Calculated properties

PBE gives a sheet of Pb4SO3 (remark: doubtful) a cell parameter a of 6.117 Å.
PBE predicts that a neutral O interstitial in HfZr2TiO8 (P-42m) (24-atom cell) has a largest host-atom relaxation distance of 0.638 Å.
MS2 predicts that a neutral Mg vacancy defect (6-fold site) in trigonal Mg$_{3}$P$_{2}$ (P-3m1) (supercell size: 30 atoms, chemical potential limit: Mg-rich) (remark: doubtful: it includes the strain energy of another functional's geometry) has a defect formation energy of 3.62 eV.
PET-OMat-S (machine-learned potential) predicts that monoclinic ZnIn$_{2}$Te$_{3}$Se (Cm) has a ΔE$_{f}$ of -0.44 eV atom⁻¹.
PBEsol predicts that a neutral interstitial Li atom in trigonal ScGa$_{2}$N$_{3}$ (P3m1) (supercell size: 48 atoms, reference: pure elements) (remark: doubtful: it includes the strain energy of another functional's geometry) has a defect formation energy of 1.79 eV.
WC gives the (010) surface plane of monoclinic NaCuO$_{2}$ (C2/m) (slab thickness = 5.5 Å) (remark: doubtful: it includes the strain energy of another functional's geometry) a γ$_{surf}$ of 2.27 J/m².
PBE gives the (111) surface plane of antifluorite Be$_{2}$B (slab thickness = 7.9 Å) an electronic DOS in a window of about ±0.2 eV centered on the Fermi energy of 0.169 states/eV per atom.
PBEsol predicts that a Pt dopant on an Ir site in cubic Laves phase ScIr$_{2}$ (25% Pt doping) has an electronic DOS in a window of about ±0.4 eV centered on the Fermi energy of 0.852 states/eV per atom.
LDA predicts that a 2D slab of monoclinic NbWS$_{2}$Se$_{2}$ (Cm) (2L) has an electronic DOS in a window of about ±0.2 eV centered on the Fermi energy of 0.533 states/eV per atom.
PBEsol gives MgZnTe2 (P-4m2) a cell parameter a of 4.401 Å and a lattice constant c of 6.324 Å.
PBE predicts that a Nb dopant on a Sn site in tetragonal SrSnN$_{2}$ (P4/nmm) (substitution level 1/8) has an energy of substitution of -2.99 eV.
PBE gives the (100) surface plane of orthorhombic TiCuAl$_{2}$ (Imm2) (slab thickness = 5.5 Å) a γ$_{surf}$ of 1.37 J/m².
PET-OMat-S (machine-learned potential) predicts that monoclinic Co$_{3}$NiSi$_{2}$ (P2$_{1}$/m) has an arithmetic mean of the Voigt and Reuss shear moduli of 99.02 GPa, a Young's modulus E in the Hill approximation of 256.9 GPa, a VRH Poisson's ratio of 0.297, a speed of sound (longitudinal, polycrystalline) of 6.744 km/s, a polycrystalline transverse sound velocity of 3.624 km/s and an elastic-constant Debye temperature T$_{D}$ of 546.6 K.
PBE predicts that the (0001) surface plane of hexagonal Mn$_{3}$Sn (P6$_{3}$/mmc) (slab thickness = 4.3 Å) has an electronic DOS in a window of about ±0.2 eV centered on the Fermi energy of 1.098 states/eV per atom, a spin polarisation in the vicinity of the Fermi level of -55.61 % and a highest spin moment of any atom of 3.246 μ_B.
LDA predicts that the (100) surface plane of ThCr2Si2-type LaPd$_{2}$As$_{2}$ (slab thickness = 6.4 Å) has a γ$_{surf}$ of 1.32 J/m².
HSE06 gives the (110) surface of Ca2ZnN2 (I4/mmm) (10.0 Å film) a theoretical energy gap of 1.87 eV. In the lab, bulk Ca2ZnN2 (crystalline Ca2ZnN2, I4/mmm) shows a band gap of 1.6 eV (powder).
PBE gives the (11-20) surface of Ru2NiCu (R-3m) (3.9 Å film) a theoretical energy gap of 0.00 eV.
RPBE predicts that the (10-11) surface plane of corundum-type In$_{2}$O$_{3}$ (slab thickness = 9.2 Å) has an electron affinity of 5.54 eV. Experimentally, In2O3 (Ia-3) has an electron affinity of 4.3 eV.
MS2 predicts that a Zn dopant on an Al site in tetragonal RuCuAl$_{4}$ (P4/mmm) (12.5% Zn doping) has an electronic DOS in a window of about ±0.4 eV centered on the Fermi energy of 0.351 states/eV per atom.
LDA gives a neutral interstitial H atom in cubic Ir$_{4}$In$_{5}$Ga$_{3}$ (P-43m) (48-atom supercell) an electronic DOS in a window of about ±0.4 eV centered on the Fermi energy of 0.467 states/eV per atom.
LDA predicts that the (110) surface of rock-salt BaS (Fm-3m) (4.4 Å film) has a γ$_{surf}$ of 0.65 J/m².
PET-MAD-S 1.6+D3(BJ) (machine-learned potential) predicts that monoclinic Al$_{3}$BN$_{4}$ (Cm) (remark: doubtful: the cell and its end members may not have kept one structure) has a mixing enthalpy with respect to P63mc BN and P63mc AlN of 242.5 meV per atom.
PBEsol predicts that a (11-20)-cut slab of BeZrB (~8 Å thick, indexed on the ordered crystal's axes, outermost Be replaced by Ga) has a mean nearest-neighbor separation of 2.107 Å, a thickness excluding van der Waals radii of 7.710 Å and a d$_{NN}$ between a substituted site and the rest of the film of 2.109 Å.
PET-OMAD-S+D3(BJ) (machine-learned potential) gives a Ti dopant on a Ga site in monoclinic Y$_{2}$GaAlN$_{4}$ (P2/m) (substitution level 1/4) an energy of substitution of -3.11 eV.
PBE+D3(BJ) gives monoclinic Si$_{4}$C$_{2}$SnGe (Pm) an average electron effective mass of 0.33 mₑ.
PBE0 predicts that MgCdTe2 (R3m) has a theoretical widest DOS gap near the Fermi level E$_{F}$ of 3.003 eV and a theoretical highest occupied to lowest unoccupied eigenvalue gap of 3.003 eV.
PBE predicts that the (11-20) surface plane of trigonal Si$_{3}$GeSn$_{2}$ (P3m1) (4.2 Å thick hydrogen-passivated film) has a valence band maximum below the vacuum level of 5.05 eV.
MACE-MPA-0 (machine-learned potential) predicts that hexagonal BaSrPt$_{10}$ (P6/mmm) has an arithmetic mean of the Voigt and Reuss shear moduli of 61.76 GPa, a Young's modulus E in the Hill approximation of 164.3 GPa, a second-order elastic constant C$_{11}$ of 216.7 GPa, a second-order elastic constant C$_{12}$ of 110.6 GPa, a second-order elastic constant C$_{13}$ of 128.6 GPa and a second-order elastic constant C$_{33}$ of 311.8 GPa.
PBEsol gives the (110) surface of InAl4 (I4/mmm) (8.5 Å film) an E$_{vac}$ − E$_{F}$ of 4.18 eV.
LDA gives the (110) surface plane of monoclinic AlTaO$_{4}$ (C2/m) (slab thickness = 10.9 Å) a valence band maximum below the vacuum level of 7.33 eV.
HSE06@PBE predicts that a sheet of γ-In2S3 (P-3m1) (3 layers) has a theoretical minimum direct energy gap of 1.624 eV. Experiment gives bulk In2S3 (β, I41/amd) a smallest direct gap of 2.03 eV (300 K, optical).
r²SCAN+rVV10 gives cubic NiH (Fm-3m) an electronic DOS in a window of about ±0.4 eV centered on the Fermi energy of 0.460 states/eV per atom.